First-principles data

We ran r2SCAN on tetragonal Li2 O3 Re1 (space group P4/mmm) and found that its largest local moment is 1.20 μ_B, its Js is 0.00 T and its energy of the lowest non-ferromagnetic order relative to the ferromagnetic state is -378 meV per magnetic atom.

When CaCoH3 (space group Pm-3m) is calculated with r2SCAN, the V/N is 8.8 Å³/atom.

When Mg(OH)2 (space group Fdd2) (compare: structure) is calculated with PBE, the volume per atom (PBE) is 7.68 Å³/atom and the ΔEf (PBE) is -1.677 eV atom⁻¹. Experiment gives Mg(OH)2 (hexagonal, P-3m1) a formation enthalpy of -925.1 kJ/mol (298 K). Experiment gives Mg(OH)2 (P-3m1) a volume of 8.15 Å³/atom (diffraction).

We ran r2SCAN+rVV10 on Ag2HgO2 (space group C2/c) (no spin) and found that its theoretical density is 9.21 g/cm³ and its energy of cohesion is 2.74 eV atom⁻¹.

When SrHg3 (space group P63/mmc) is calculated with r2SCAN+rVV10, the theoretical density is 10.86 g/cm³, the signed distance to the hull of all other phases (positive above) is -11 meV/atom, the energy of cohesion is 1.52 eV atom⁻¹ and the density of states at the Fermi level is 0.50 per eV per atom.

When monoclinic Ac2 Lu1 O6 Sc1 (space group P21/c) is calculated with HSE06, the theoretical bandgap energy is 6.09 eV.

We ran r2SCAN+rVV10 on hexagonal Ga1 Na3 P4 Sr3 (space group P63mc) and found that its magnetic moment is 0.00 μ_B/atom.

We ran r2SCAN on hexagonal Al1 Be2 U6 (space group P6/mmm) and found that its magnetic moment is 0.00 μ_B/atom.

We ran r2SCAN on trigonal Be1 Co4 (space group P-3m1) and found that its E_f is -0.01 eV atom⁻¹.

We ran r2SCAN on Ti6ZnSn (space group P-6m2) and found that its G is 52.8 GPa and its elastic modulus is 137 GPa.

When Cs2TiF6 (space group P-3m1) is calculated with HSEsol, the E_f is -3.45 eV atom⁻¹.

We ran PBE on cubic Mg3 Pd1 (space group Fm-3m) and found that its theoretical bandgap energy is 0.00 eV.